Computed values

## Sr-Ca-Ag compound SrCaAg2 (Pmma)
PBEsol results
DOS within ~0.4 eV of E_F: 0.561 states/eV per atom

## V-Ni-Zn compound VNi2Zn (Cmmm)
HSE06 results
DOS within ~0.4 eV of E_F: 0.435 states/eV per atom
arithmetic mean of the Voigt and Reuss shear moduli: 89.47 GPa
Hill-averaged Young's modulus: 231.6 GPa
Voigt-Reuss-Hill Poisson ratio ν_VRH: 0.295
speed of sound (longitudinal, polycrystalline): 6.065 km s⁻¹
transverse acoustic velocity v_T in polycrystalline form: 3.273 km s⁻¹

## scandium nickel silicide Sc2Ni2Si (Immm), substitutional Ga on the Si site (Ga_Si), Ga doping level: 25%
LDA results
DOS within ~0.4 eV of E_F: 0.777 states/eV per atom

## W2Mo3N5 (P-6m2), P substituting for N (site 1 of 3), 20% P
WC results
DOS within ~0.4 eV of E_F: 0.589 states/eV per atom

## strontium lanthanum manganese oxide Sr2LaMn2O7 (I4mm), neutral vacant O site (Va_O) (site 2 of 5), supercell size: 48 atoms
WC results
DOS within ~0.4 eV of E_F: 0.131 states/eV per atom
spin polarization around the Fermi energy: 62.65 %
total magnetic moment per cell: 29.9 Bohr magnetons
maximum site-projected spin moment: 3.553 Bohr magnetons

## tantalum chromium selenide Ta3CrSe8 (P-6m2)
rVV10 results
remark: not the ground state
DOS within ~0.4 eV of E_F: 0.666 states/eV per atom
spin polarization around the Fermi energy: 12.71 %
maximum site-projected spin moment: 2.286 Bohr magnetons

## D03 triiron aluminide
LDA results
DOS within ~0.4 eV of E_F: 1.162 states/eV per atom
spin polarization around the Fermi energy: -19.28 %
maximum site-projected spin moment: 2.309 Bohr magnetons
observed: ordered moment 2.18 μB (for Fe, the larger of two Fe sites' moments)

## zirconium aluminum arsenide Zr4AlAs (P4/mcc), neutral interstitial N atom (N_i), supercell size: 24 atoms
r2SCAN results
DOS within ~0.4 eV of E_F: 0.621 states/eV per atom